First-principles data

formula & symmetry & case & functional & remark & result & measured \\
\hline
Ta$_{4}$NbW & No. 12 & - & hybrid DFT (HSE06) & - & density of states within about 0.2 eV of the Fermi level 0.898 states/eV per atom & - \\
WC-type molybdenum phosphide & - & - & DFT (r2SCAN) & - & density of states within about 0.2 eV of the Fermi level 0.376 states/eV per atom; mean Fermi velocity 6.365 10⁵ m/s; Drude plasma energy (mean over directions) 5.485 eV; Drude plasma energy (in the basal plane) 5.178 eV; Drude plasma energy (along c) 6.054 eV; resistivity times mean free path, ρλ (mean over directions) 11.49 10⁻¹⁶ Ω m² & - \\
Pb$_{4}$AtI$_{7}$ & No. 8 & - & r2SCAN+rVV10 & - & electron effective mass 0.33 electron masses & - \\
BaAsF & No. 63 & -2% biaxial strain in the (001) plane & DFT (r2SCAN) & - & lowest optical phonon at the zone centre (negative if imaginary) 82.75 cm⁻¹ & - \\
Mg$_{4}$NiCu & No. 97 & - & DFT (r2SCAN) & - & density 3.521 g/cm³; mean distance to the nearest neighbour 2.649 Å; lattice constant a 6.316 Å; lattice constant c 5.189 Å; mean distance from the Ni site to its 10 nearest neighbours 2.660 Å & - \\
hcp gold & No. 194 & - & vdW-DF-C09 & - & volume 17.4 Å³ per atom & volume 17.77 Å³/atom (diffraction) \\
KCuCl2 & I-42d & +1.5% biaxial strain in the (001) plane & MS1 & - & volume 24.9 Å³ per atom & - \\
AuInSn$_{2}$ & No. 123 & - & DFT (r2SCAN) & - & formation energy 0.06 eV per atom & - \\
HP1-silicon disulfide & No. 14 & at 8 GPa & DFT (LDA) & - & lowest optical phonon at the zone centre (negative if imaginary) 96.20 cm⁻¹ & - \\
BaSBr & Immm & - & DFT (PBEsol) & - & calculated smallest direct gap 2.321 eV & - \\
NaIn$_{3}$P$_{2}$S$_{2}$ & No. 115 & - & DFT (r2SCAN) & - & lowest optical phonon at the zone centre (negative if imaginary) 49.12 cm⁻¹ & - \\
Tl2S & P-3m1 & - & hybrid DFT (HSE06) & - & volume 33.4 Å³ per atom & volume 28.71 Å³/atom (diffraction) \\
ordered GaP$_{0.8}$Sb$_{0.2}$ & No. 8 & - & DFT (r2SCAN) & - & formation energy -0.43 eV per atom & - \\
ordered Mg$_{0.5}$Cd$_{0.5}$SiP$_{2}$ & No. 82 & +2.4% biaxial strain in the (001) plane, other dimensions held & DFT (PBEsol) & - & lowest optical phonon at the zone centre (negative if imaginary) 87.42 cm⁻¹ & - \\
Ti$_{3}$NbW$_{2}$Al$_{2}$ & No. 107 & - & LDA (VWN) & doubtful: it includes the strain energy of another functional's geometry & energy of mixing from Ti2WAl and Nb2WAl in the P4/mmm structure -17.41 meV/atom & - \\
ordered Sr$_{0.5}$Ca$_{0.5}$B$_{2}$C$_{2}$ & No. 97 & - & hybrid DFT (HSE06) & - & calculated band gap 0.94 eV & - \\
Sr2PtZn & R3m & - & DFT (PBEsol) & - & lowest optical phonon at the zone centre (negative if imaginary) 76.43 cm⁻¹; resistivity from phonons at 300 K (in the basal plane) 16.79 μΩ cm; resistivity from phonons at 300 K (along c) 18.39 μΩ cm; electron-phonon coupling constant λ 0.197; electrons' mean free path at 300 K 12.90 nm & - \\
Hf3S3Se2Te & P3m1 & - & r2SCAN+rVV10 & - & density of states within about 0.2 eV of the Fermi level 0.182 states/eV per atom & - \\
InGa$_{2}$Sb$_{3}$ & No. 119 & at 3 GPa & revTPSS & - & volume 29.1 Å³ per atom & - \\
In3Te4 & R-3m & +0.5% biaxial strain in the (0001) plane & r2SCAN+D3(BJ) & without LO-TO splitting & highest zone-center phonon 157 cm⁻¹ & - \\
SnSi5C6 & P31m & - & DFT (PBEsol) & - & transverse speed of sound in a polycrystal 6.261 km/s; elastic Debye temperature 920.9 K & - \\
Sn2PbGeSe2Te2 & Pm & - & r2SCAN+rVV10 & doubtful: the cell and its end members may not have kept one structure & energy of mixing from SnGeSeTe and SnPbSeTe in the P21/m structure 8.222 meV/atom & - \\
wolframite-type scandium tantalate & - & -2% uniaxial strain along [010] & DFT (r2SCAN) & - & static dielectric constant 22.3 & - \\
LaCu2Ga3 & P6/mmm & +1.6% biaxial strain in the (10-10) plane & DFT (PBEsol) & - & lowest optical phonon at the zone centre (negative if imaginary) 75.72 cm⁻¹ & - \\
SrAg2SiS3Se & P1 & - & hybrid DFT (HSE06) & - & calculated band gap 1.52 eV & - \\
ordered Cd$_{0.2}$Zn$_{0.8}$S$_{0.8}$Te$_{0.2}$ & No. 160 & - & r2SCAN+rVV10 & - & formation energy -0.83 eV per atom & - \\
shcherbinaite (vanadia) & - & +1.5% shear strain between [010] and [100] & DFT (r2SCAN) & - & energy relative to the unstrained cell 0.415 meV/atom; shear stress 0.697 GPa & - \\
MgY$_{2}$ScN & No. 123 & - & TM & - & calculated band gap 0.00 eV & - \\
PdAu$_{2}$In & No. 216 & - & DFT (PBEsol) & - & lowest optical phonon at the zone centre (negative if imaginary) 97.25 cm⁻¹ & - \\
Ta6AgPd3 & Amm2 & on the lattice of Ta6AgAu3 & DFT (PBEsol) & - & lowest optical phonon at the zone centre (negative if imaginary) 51.72 cm⁻¹ & - \\
MgPt$_{3}$Ag$_{2}$ & No. 164 & - & DFT (PBEsol) & without LO-TO splitting & highest zone-center phonon 272 cm⁻¹ & - \\
Al$_{3}$B$_{2}$P$_{5}$ & No. 44 & - & AM05 & - & volume 16.5 Å³ per atom & - \\